DFT results

formula  space group  case  functional  remark  result  measured
NbSn<sub>2</sub>  Fddd, orthorhombic  -  LDA  -  atomic volume 21.5 A^3/atom  volume 22.12 Å³/atom (diffraction)
BAs  -  two-dimensional crystal  PBE  -  in-plane ⟨Y<sub>2D</sub>⟩ 116.2 N/m  -
BiFe<sub>2</sub>AlO<sub>6</sub>  R3, rhombohedral  (0001) plane strained biaxially by -4.5%  r2SCAN  -  largest single-site spin moment (m<sub>max</sub>) 3.923 μ_B  -
TiMo3N2  Imm2  +1% biaxial strain in the (001) plane  LDA  -  mean density of states in a window of roughly ±0.2 eV centred on E<sub>F</sub> 0.379 states/eV per atom; E(ε) − E(0) 4.587 meV per atom; half-trace of the in-plane stress tensor (compression negative) 6.247 GPa  -
ordered WS<sub>1.25</sub>Se<sub>0.75</sub>  P3m1, trigonal  (0001) plane strained biaxially by -3%  PBE+D3(BJ)  -  computed minimum direct energy gap 1.621 eV  -
ordered Ga<sub>0.5</sub>Al<sub>0.5</sub>As  Cm, monoclinic  -  r2SCAN  doubtful: it includes the strain energy of another functional's geometry  ΔE<sub>f</sub> -0.53 eV per atom  -
Cs<sub>3</sub>Bi  P6<sub>3</sub>/mmc, hexagonal  -  PET-MAD-S 1.6 (machine-learned potential)  -  atomic volume 53.4 A^3/atom  -
K2CrO4  Cmcm  on the lattice of Ag2CrO4  MACE-MPA-0 (machine-learned potential)  -  lowest zone-centre optic mode frequency (negative when imaginary) -139.1 cm^-1  -
MgSnBr<sub>6</sub>  -  two-dimensional crystal  r2SCAN  -  ionisation energy 7.70 eV  -
diamond-cubic Ge  Fd-3m  at 2.5 GPa  Tersoff (force field)  -  atomic volume 21.9 A^3/atom  Ge (Fd-3m) at ambient pressure: volume 22.64 Å³/atom (298 K, diffraction)
In<sub>2</sub>GaP<sub>3</sub>  Imm2, orthorhombic  -2.4% uniaxial strain parallel to [001]  r2SCAN  -  atomic volume 23.6 A^3/atom  -
Ge5Sn7  Cm  -  RPBE  doubtful: it includes the strain energy of another functional's geometry  ΔE<sub>f</sub> 0.10 eV per atom  -
Mg3ZnO4  P4/mmm  -  PBEsol  -  incompressibility 167 GPa  -
Ag<sub>3</sub>SBr  R3, rhombohedral  -  r2SCAN  -  cell length a 6.764 Å; c-axis lattice parameter 8.466 Å; crystal density 6.468 g/cm3; avg. NN distance r<sub>NN</sub> 2.583 Å; minimum pair distance r<sub>min</sub> around Ag sites 2.510 Å  -
L10 NiFe  P4/mmm  started as Cmmm  PBE  -  mean density of states in a window of roughly ±0.2 eV centred on E<sub>F</sub> 0.633 states/eV per atom; average electron speed at the Fermi level 4.685 10⁵ m/s; spin polarization ratio near the Fermi energy -45.23 %; largest single-site spin moment (m<sub>max</sub>) 2.639 μ_B; energy relative to the P4mm phase -23.46 meV per atom  Fe0.5Ni0.5 (alloy, Fm-3m): ordered moment 2.6 μB (for Fe, neutron diffraction and magnetometry)
layered perovskite Na<sub>2</sub>La<sub>2</sub>Ti<sub>3</sub>O<sub>10</sub>  -  (001) plane strained biaxially by +4.5%  PBE  -  computed VBM–CBM gap 1.80 eV  unstrained Na2La2Ti3O10 (I4/mmm): band gap 3.5 eV (powder)
ordered Sn<sub>0.1</sub>Si<sub>0.4</sub>Ge<sub>0.5</sub>  Imm2, orthorhombic  -  PBEsol  -  atomic volume 22.7 A^3/atom  -
ZrSnS<sub>2</sub>Se<sub>2</sub>  -  two-dimensional crystal  PBE  -  avg. NN distance r<sub>NN</sub> 2.633 Å; vertical height h between the lowest and highest atoms 3.303 Å; cell length a 3.696 Å; lattice parameter b 6.614 Å; ⟨d<sub>NN</sub>⟩ (Zr site, 6-fold coordination) 2.667 Å  -
Mg<sub>2</sub>HgSeTe<sub>2</sub>  I-4m2, tetragonal  -  PBEsol+D3  -  hole effective mass (harmonic mean over directions) 0.259 m_e; polycrystalline shear modulus in the Voigt-Reuss-Hill approximation 10.54 GPa; E<sub>VRH</sub> 29.23 GPa; C11 65.80 GPa; C12 34.38 GPa  -
NbIr  Pmma, orthorhombic  in the WIr lattice  r2SCAN  doubtful  average electron speed at the Fermi level 4.640 10⁵ m/s  -
Au  -  -  PBEsol  -  crystal density 18.95 g/cm3; avg. NN distance r<sub>NN</sub> 2.901 Å; cell length a 4.103 Å; ⟨d<sub>NN</sub>⟩ (Au site, 12-fold coordination) 2.901 Å  density 19.32 g/cm³ (cast), a = 4.078 Å (fcc)
WC-type NbN  -  -  SCAN  -  atomic volume 10.8 A^3/atom  volume 10.44 Å³/atom (diffraction)
Ge2SbInTe5  P3m1  -  HSE06  -  computed minimum direct energy gap 0.868 eV  -
Y3Sc3GaN7  R3m  -  LDA  -  ΔE<sub>f</sub> -2.12 eV per atom  -